Within DFT-r2SCAN, beta-GaAlO3 is found to have a hydrogenic donor binding energy of 68.15 meV, an effective donor Bohr radius a_D of 11.1 angstrom and an effective static dielectric constant seen by a point charge of 9.5. tetragonal Ba4ZnN3F (space group I4mm, #107) was studied in r2SCAN+rVV10, where its formation energy from the elements equals -1.20 eV atom⁻¹. Within PBE0, orthorhombic CsOH (cesium hydroxide) (space group Pnma, #62) is found to have a formation energy from the elements of -1.30 eV atom⁻¹. Measurements on CsOH (Cmcm) find a formation enthalpy of -100.2 kcal/mol, or -1.448 eV/atom (298 K). Within r2SCAN+rVV10, the (10-1) surface of CsCuH2S2 (space group P21/c) is found to have a VBM depth below vacuum of 4.26 eV. rhombohedral Na2SiTeO6 (space group R3, #146) was studied in DFT-r2SCAN, where its total magnetic moment per atom equals 0.00 μ_B/atom. Within DFT-r2SCAN, C15 LaRu2 (space group Fd-3m) (remark: the magnetic order is undecided) is found to have a largest atomic magnetic moment of 0.18 Bohr magnetons, a μ_0M_s of 0.06 T, an absolute value of the spin polarization at E_F of 43 % and an energy gain of the FM state over the most stable alternative spin configuration of 2 meV per magnetic atom. L12 scandium trialuminide was studied in DFT-r2SCAN, where its theoretical density equals 3.07 g/cm^3, its atomisation energy per atom equals 4.18 eV atom⁻¹ and its total DOS at the Fermi energy equals 0.312 per eV per atom. As measured, it has a density of 3.032 g/cm³ (X-ray density). Within DFT-HSE06, chalcopyrite zinc silicon arsenide (space group I-42d, #122) is found to have a calculated band gap of 1.75 eV. Experimentally, it has a band gap of 1.74 eV (chalcopyrite, 298 K, pseudodirect). Within r2SCAN+rVV10, the (31-1) facet of monoclinic RbInO (space group C2/m, #12) is found to have a CBM depth below vacuum (semi-local functional) of 1.90 eV and an E_vac − E_VBM (semilocal DFT) of 2.80 eV. −1.8% strained Pt/Pd/Ir(111) was studied in PBE, where its mean d-band energy equals -2.47 eV, its lowest energy of exchange with the subsurface layer equals 0.08 eV, its OH scaling-relation residual equals 0.28 eV and its oxygen reduction reaction (ORR) overpotential equals 0.471 V. tetragonal Ca2Ni6In (space group I41/amd, #141) was studied in DFT-r2SCAN, where its formation energy from the elements equals -0.15 eV atom⁻¹. hexagonal SrLa4Y5 (space group P-6m2, #187) was studied in DFT-PBE, where its formation energy from the elements equals 0.03 eV atom⁻¹. trigonal NaSrTbCl6 (space group P3, #143) was studied in DFT-r2SCAN, where its theoretical density equals 3.79 g/cm^3 and its formation energy ΔE_cp relative to the most competing phases equals 14 meV per atom. trigonal La2SbI2 (space group P-3m1, #164) was studied in vdW-DF-cx, where its mean atomic volume equals 38.3 Å³/atom. H2N–Si–Si–OH dimers was studied in DFT-PBE, where its strain and steric energy equals 0.07 eV per dimer and its ionization potential (IP) equals 3.98 eV. monoclinic KPdGe (space group C2/m, #12) was studied in r2SCAN+rVV10, where its total magnetic moment per atom equals 0.00 μ_B/atom. orthorhombic Ba2YGaTe5 (space group Cmc21, #36) was studied in r2SCAN+rVV10, where its mean atomic volume equals 35.5 Å³/atom. As measured, Ba2YGaTe5 (Cmc21) has a volume of 34.73 Å³/atom (153 K, diffraction). Within DFT-r2SCAN, orthorhombic ScOF (scandium oxyfluoride) (space group Fdd2, #43) is found to have a mean atomic volume of 11.4 Å³/atom. In the lab, ScOF (P21/c) shows a volume of 11.46 Å³/atom (diffraction). Within DFT-r2SCAN, Ba2LaScO5 (space group Ima2) is found to have a mean atomic volume of 17.4 Å³/atom. Ga3InSb4 on AlGa2InSb4 at +0% strain, cation first was studied in PBE (remark: positive if it keeps its carrier in the second material), where its valence band offset (VBO) equals -0.100 eV and its conduction band edge discontinuity at the interface equals -0.255 eV. Within DFT-r2SCAN, KNdTi2O6 (space group P2/m) is found to have a theoretical density of 4.10 g/cm^3. The (103) facet of tetragonal Li2BaPd2 (space group I4/mmm, #139) was studied in DFT-r2SCAN, where its surface energy per unit area equals 0.66 J m-2. Within DFT-r2SCAN, orthorhombic Pt2InSb (space group Pmmn, #59) is found to have a mean atomic volume of 20.4 Å³/atom. The (001) surface of CaSm2SnC (space group P4/mmm) was studied in RPBE, where its N adsorption energy (RPBE) equals -1.27 eV.